First-principles data

According to DFT (PBEsol), trigonal Mg<sub>6</sub>S<sub>4</sub>SeTe in P3m1 has a formation energy of -1.26 eV per atom.

According to rigid-ion Morse (force field), orthorhombic SrZrO<sub>3</sub> in Pnma (-0.75% uniaxial strain along [010]) has a strain-induced change in total energy of 0.702 meV atom⁻¹ and a uniaxial stress σ (positive in tension) of -2.154 GPa.

According to DFT (LDA), monoclinic CuMn<sub>2</sub>BiSe<sub>4</sub> in Cm has a hole effective mass m<sub>h</sub>* harmonically averaged over directions of 1.333 m0 and a highest spin moment of any atom of 4.198 Bohr magnetons.

At the optB88-vdW level, trigonal Al<sub>2</sub>NP in P3m1 (-3% biaxial strain in the (0001) plane) shows a strain-induced change in total energy of 21.84 meV atom⁻¹ and an average in-plane stress (tensile positive) of -7.770 GPa.

According to PET-OMat-S (machine-learned potential), Laves phase CsBi<sub>2</sub> has a G<sub>H</sub> of 13.58 GPa, a Young's modulus E in the Hill approximation of 35.46 GPa, a C<sub>11</sub> of 50.79 GPa, a C<sub>12</sub> of 20.10 GPa, a C<sub>44</sub> of 12.52 GPa and a Poisson's ratio (Voigt–Reuss–Hill average) of 0.305.

According to DFT (PBE), InGaP2 in P-4m2 (on the lattice of InGaAs2) has a bulk elastic modulus of 31 GPa.

At the DFT (LDA) level, tetragonal Cr<sub>2</sub>OSe in P-4m2 (spins ferromagnetic) shows a formation energy of -0.53 eV per atom.

At the PBE+U level, monoclinic KCoCrF<sub>6</sub> in C2/c shows a formation energy of -2.85 eV per atom.

According to PET-OMat-S (machine-learned potential), TaNbCN in P3m1 (-1.2% biaxial strain in the (11-20) plane) has a strain-induced change in total energy of 3.040 meV atom⁻¹ and an average in-plane stress (tensile positive) of -2.914 GPa.

At the DFT (PBEsol) level, YSc2N3 in P4/mmm (-1.5% biaxial strain in the (100) plane) shows a mean atomic volume of 12.0 Å3/atom.

According to DFT (LDA), cubic PbTiO3 in Pm-3m (started as Pmmm) has a calculated band gap E<sub>g</sub> of 1.47 eV.

At the MS2 level, trigonal MoTa<sub>3</sub>Co<sub>8</sub> in P3m1 (remark: doubtful: it includes the strain energy of another functional's geometry) shows a formation energy of -0.13 eV per atom.

At the DFT (r2SCAN) level, CsCo2As2 in I4/mmm shows a mean atomic volume of 21.5 Å3/atom.

At the PET-OMat-S (machine-learned potential) level, wurtzite CdO shows a lowest zone-center optical phonon frequency (negative if imaginary) of 64.40 cm^-1.

At the SCAN level, CaSnO2 in P4mm shows a conduction-band effective mass of 0.35 m0.

According to SevenNet-l3i5 (machine-learned potential), trigonal MoSi<sub>2</sub>C<sub>3</sub> in P3m1 has a C<sub>11</sub> of 338.6 GPa, a C<sub>12</sub> of 151.0 GPa, a C<sub>13</sub> of 144.5 GPa, a C<sub>33</sub> of 357.7 GPa and a C<sub>44</sub> of -87.36 GPa.

According to PBE+U, cubic Gd<sub>6</sub>Ag<sub>23</sub>Ge in Fm-3m has a total magnetic moment per atom of 1.50 Bohr magnetons per atom.

At the DFT (PBE) level, trigonal ZrNb<sub>2</sub>V<sub>3</sub>N<sub>6</sub> in P3m1 (+2% uniaxial strain along [0001]) shows an electronic density of states near the Fermi level (within about 0.4 eV) of 0.394 states/eV per atom, a strain-induced change in total energy of 6.438 meV atom⁻¹ and a uniaxial stress σ (positive in tension) of 10.79 GPa.

At the HSE06@PBE level, trigonal ordered GaSe<sub>0.25</sub>S<sub>0.75</sub> in P3m1 (-2.4% uniaxial strain along [1-100]) shows a calculated min. direct gap of 2.365 eV.

According to DFT (PBEsol), α-Na<sub>2</sub>MoO<sub>4</sub> (-0.5% uniaxial strain along [001]) has a hole effective mass m<sub>h</sub>* harmonically averaged over directions of 6.617 m0, a strain-induced change in total energy of 0.052 meV atom⁻¹ and a uniaxial stress σ (positive in tension) of -0.450 GPa.

In the lab, GaN (P63mc) at ambient pressure shows a volume of 11.52 Å³/atom (diffraction). According to GFN1-xTB (tight binding), wurtzite GaN (at 6 GPa) has a mean atomic volume of 12.3 Å3/atom.

According to DFT (PBEsol), Na2SnCl6 in Fm-3m has a conduction-band effective mass of 0.40 m0.

At the DFT (PBEsol) level, a 2D form of AsSbSe<sub>2</sub>Te shows a mean NN distance of 2.721 Å, a thickness between the outermost atoms of 6.960 Å, a lattice parameter a of 3.953 Å, a b lattice parameter of 6.882 Å and an As-site bond length averaged over the 6 nearest neighbours of 2.809 Å.

At the r²SCAN+D4 level, orthorhombic GaBAsSb in Pmm2 (+1.5% uniaxial strain along [100]) (remark: doubtful) shows an electronic density of states near the Fermi level (within about 0.2 eV) of 0.033 states/eV per atom.